Simulation summary

We ran WC on antiferrodistortive STO and found that its computed smallest direct gap is 1.916 eV. In experiments on it, the band gap is 3.26 eV (perovskite, single crystal, 3 K, optical absorption). When ScAlSi2O7 [C2] (-1.5% biaxial strain in the (100) plane) is calculated with GLLB-SC, the mean electron effective mass is 0.79 m_e. When alpha-molybdenum disilicide [#139] (-2.4% axial strain in the [001] direction) is calculated with DFT (PBE), the computed band gap is 0.0 eV. When AlBNAs [#25] (in the unit cell of GaBNAs) is calculated with DFT-LDA, the density of states within about 0.2 eV of the Fermi level is 0.313 states/eV per atom and the mean Fermi velocity is 5.706 10⁵ m/s. We ran DFT (PBE) on K2MnPI [Ima2] (+3% biaxial strain in the (100) plane, other dimensions held) (remark: not the ground state) and found that its net magnetic moment is 1.0 μB/atom. When Sb<sub>2</sub>VFeO<sub>6</sub> [#146] is calculated with DFT (PBE) (remark: not the ground state), the density of states within about 0.2 eV of the Fermi level is 0.762 states/eV per atom, the spin polarisation near the Fermi level is 25.47 % and the largest spin moment on one atom is 3.651 μB. We ran DFT-LDA on Mg3Cd4HgSe8 [Pm] (-1% biaxial strain in the (010) plane) and found that its computed smallest direct gap is 0.764 eV. When MoSeS (molybdenum sulfide selenide) [#164] (biaxial ε<sub>∥</sub> = +3.6%, (0001) plane) is calculated with PBE+D3(BJ) (remark: without LO-TO splitting), the highest zone-center phonon frequency is 425 cm-1. Experimentally, MoSeS (Janus 2H-type monolayer, P3m1) has a highest zone-centre phonon of 441 cm⁻¹ (monolayer, 298 K, Raman). When AlBP2 [P1] (P1 order) is calculated with PBE+D3, the volume is 16 Å³/atom. We ran DFT (PBEsol) on the barium hafnium zirconium oxide Ba<sub>2</sub>HfZrO<sub>6</sub> [#123] (in the unit cell of Pb<sub>2</sub>HfZrO<sub>6</sub>) and found that its mean distance to the nearest neighbour is 2.235 Å and its mean distance from the Ba site to its 12 nearest neighbours is 2.920 Å. When In<sub>4</sub>BAs<sub>2</sub>Sb<sub>3</sub> [#8] is calculated with PET-OMat-S+D3(BJ) (machine-learned potential), the formation energy is 0.1 eV/atom. We ran MS2 on gamma-titanium aluminide [#123] and found that its lowest optical phonon at the zone centre (negative if imaginary) is 274.1 cm⁻¹.